r2SCAN meta-GGA gives a Ti4CrAlN2(11-20) slab (space group P-6m2) (d_slab = 7.3 Å) (remark: doubtful) an average distance from each atom to its closest neighbor of 2.154 Å, a film thickness measured between the outermost atomic centers of 5.915 Å and a shortest interatomic contact of 1.924 Å.
DFT (PBEsol) predicts that the (11-20) surface of FrLuS2 (space group R-3m) (9.9 Å film) has an electron affinity of 2.07 eV.
r2SCAN meta-GGA predicts that FeCo2PdNi4 (space group P-4m2) has an average DOS within approximately ±0.4 eV of the Fermi level of 0.776 states/eV per atom, an electron spin polarization in an energy window around EF of -64.83 % and a largest single-site spin moment (m_max) of 3.049 μB.
PBEsol+D3(BJ) predicts that Sr3NBi (space group P63/mmc) (remark: doubtful: the gap is so narrow that the bands may be crossed or inverted) has a calculated band gap Eg of 0.13 eV. When Sr3NBi (Pm-3m) is measured, the band gap is 0.89 eV (powder, diffuse reflectance).